First-principles data

compound  symmetry  case  theory  remark  result  expt.
IrSbTe  P213  -1% biaxial strain in the (111) plane  r2SCANh  -  calculated band gap 1.35 eV  -
In2AlPAs2  #156  -  DFT-r2SCAN  -  electron effective mass 0.07 electron masses  -
Zn3Cd2S2Te3  Cm  -  DFT-r2SCAN  -  formation energy -0.66 eV per atom  -
CuHfF6  #148  -  PBEsol+SOC  -  calculated band gap 0.00 eV  -
Mn2Ni3  R-3m  -3.6% biaxial strain in the (10-10) plane  SOGGA11  doubtful  magnetic moment 0.17 μB per atom  -
K2ZrCl4Br2  #87  -  DFT-PBEsol  -  volume 29.3 Å³ per atom  -
lead pyrotantalate  #12  -  SG4  -  hole mass (harmonic mean over directions) 0.764 m_e  -
TiNbNi2Cu  #40  -  DFT-r2SCAN  -  density 7.821 g/cm³; mean distance to the nearest neighbour 2.446 Å; lattice constant a 6.155 Å; lattice constant b 9.421 Å; lattice constant c 9.423 Å; mean distance from the Ni site to its first shell of neighbours 2.589 Å  -
PtNi3  #139  no spin  RPA@PBEsol  doubtful: it includes the strain energy of another functional's geometry  energy relative to the ferromagnetic start 84.88 meV per Ni atom  -
Na3NbSe2Te2  Fmm2  -  DFT-HSE06  -  volume 29.6 Å³ per atom  -
Ti4NiGaN2  #187  -1.5% uniaxial strain along [1-100], other dimensions held  PET-OMat-S (machine-learned potential)  -  energy relative to the unstrained cell 2.670 meV/atom; uniaxial stress, positive in tension -4.495 GPa  -
SnSi3O6  #146  on the lattice of SnGe3O6  DD-PBE0  -  calculated band gap 3.27 eV  -
tetragonal rutile tin dioxide  -  -0.75% biaxial strain in the (100) plane  rigid-ion Morse (force field)  -  volume 11.9 Å³ per atom  unstrained SnO2 (P42/mnm): volume = 11.92 Å³/atom (diffraction)
KGaSiS4  #5  -  DFT-r2SCAN  doubtful  electron effective mass 1.11 electron masses  -
Y2Zr6SO  #225  -  SevenNet-0 (machine-learned potential)  -  volume 21.1 Å³ per atom  -
Zr6MoWN12  #8  -  TASK  -  calculated band gap 2.27 eV  -
BeCd3Se2Te2  #25  -  DFT-r2SCAN  -  formation energy -0.60 eV per atom  -
CH5NO2  #7  at 2 GPa  HSE06+D3  -  lattice constant a 3.521 Å; lattice constant b 4.543 Å; lattice constant c 8.849 Å; density 1.480 g/cm³; mean distance to the nearest neighbour 1.097 Å; shortest distance from C to its first shell of neighbours 1.102 Å  CH5NO2 (Pc): a = 3.775, b = 4.674, c = 9.095 Å (single crystal, 200 K, single-crystal X-ray diffraction, on the paper's own axes)
Hf3TiP4  P3m1  -  DFT-r2SCAN  -  density 8.479 g/cm³; mean distance to the nearest neighbour 2.548 Å; lattice constant a 3.626 Å; lattice constant c 12.17 Å; shortest distance from Ti to another atom 2.454 Å  -
CuFeSb  P4/nmm  -  DFT-r2SCAN  -  elastic constant C13 66.76 GPa; elastic constant C33 186.6 GPa; elastic constant C44 47.05 GPa; largest spin moment on one atom 2.819 μB; orbital moment of the most magnetic element 0.056 μB; Poisson's ratio (Hill average) 0.313  ordered moment = 1.5 μB (for Fe, neutron powder diffraction)
Mo2ReSnS8  Pmm2  Pmm2 order with 57% unlike pairs  rVV10  -  volume 19.9 Å³ per atom  -
ZrFeCo4  #216  -2.4% biaxial strain in the (001) plane  DFT (LDA)  -  volume 11.5 Å³ per atom  -
Al4PAsSb2  #8  +1.5% uniaxial strain along [001]  RS-DDH  -  calculated band gap 1.42 eV  -
Co3Ga2Al2  #166  -  SOGGA  doubtful: it includes the strain energy of another functional's geometry  formation energy -0.42 eV per atom  -